Simulation summary

## Ba2ZrTiO6 (Amm2, orthorhombic), (100) in-plane biaxial strain of +2%
PBE results
total energy per atom referenced to zero strain: 6.670 meV per atom
mean biaxial stress (tension positive): 3.468 GPa

## Zn2NCl (P3m1, trigonal)
PBE+rVV10L results
calculated bandgap energy: 0.00 eV
observed: Zn2NCl (Pna21): band gap 3.21 eV

## MgSiO3 (magnesium metasilicate) (C2/m, monoclinic), (100) in-plane biaxial strain of -1.5%
LDA results
calculated smallest valence-to-conduction band gap at the same k-point: 5.152 eV
observed: unstrained MgSiO3 (enstatite, Pbca): band gap 8.8 eV (300 K, normal-incidence specular reflectance)

## SnGe7Si4 (P3m1, trigonal)
PET-MAD-S 1.6 (machine-learned potential) results
bulk modulus: 68 GPa